DFT (r2SCAN) run on beryllium in P6₃/mmc, #194 finished: elastic constant C44 = 175 GPa, elastic constant C66 = 149 GPa; vs observed: C44 162.5 GPa (hcp, single crystal, 298 K), C66 132.8 GPa (hexagonal, single crystal, 298 K)
SCAN run on CsPbI₂Br in Pnma, #62 finished: volume = 45.4 Å³ per atom; vs observed: CsPbI2Br (P21/m): volume 48.16 Å³/atom (295 K, diffraction)
r2SCANh run on intermetallic TaPt₃ in P2₁/m, #11 finished: lattice constant a = 4.884 Å, lattice constant b = 5.548 Å, lattice constant c = 9.299 Å, cell angle β = 100.67 degrees
optB88-vdW run on hcp Co in P63/mmc finished: elastic constant C33 = 413 GPa, elastic constant C44 = 95.5 GPa, elastic constant C66 = 97.3 GPa; vs observed: C33 358.1 GPa (hcp, single crystal, 298 K, adiabatic), C44 78.3 GPa (hcp, single crystal), C66 71 GPa (hcp, 298 K)
DFT (r2SCAN) run on cubic sodium chlorate finished: bulk modulus = 30 GPa; vs observed: bulk modulus 25.9 GPa (single crystal, 298 K, from single-crystal elastic constants)
PBE+D3 run on intermetallic ScNi₂ in Fd-3m, #227 finished: magnetic moment = 0.00 μB per atom
r2SCAN+rVV10 run on Ni31Si12 in P321 finished: lattice constant a = 6.580 Å, lattice constant c = 12.119 Å; vs observed: a = 6.671, c = 12.288 Å (hexagonal, X-ray diffraction)
MS2 run on NaAsS₂ in P2₁/c, #14 finished: formation energy = -0.69 eV per atom